DFT results

CoFe (P4/nmm) | GGA-PBE | magnetic moment: 1.97 μB/atom [experimental value: CoFe (phase not stated): saturation moment per atom = 2.4 μB (293 K)]
NaMnF4 (P21/c), spins ferromagnetic | GGA-PBE | lattice constant a: 5.837 Å | lattice constant b: 5.005 Å | lattice constant c: 5.930 Å | density: 3.119 g/cm³ | mean distance to the nearest neighbour: 1.942 Å | β of the conventional cell: 108.9 ° [experimental value: NaMnF4 (P21/c): a = 5.736, b = 4.892, c = 5.748 Å (single crystal, single-crystal X-ray diffraction, on the paper's own axes)]
hcp Al (P63/mmc) | r²SCAN | volume: 15.9 Å³/atom [experimental value: Al (Fm-3m): volume = 16.41 Å³/atom (diffraction)]
rhombohedral RbO$_{3}$Cl (R3m, rhombohedral), +1.6% uniaxial strain along [1-100], other dimensions held | r²SCAN | theoretical smallest direct gap: 5.852 eV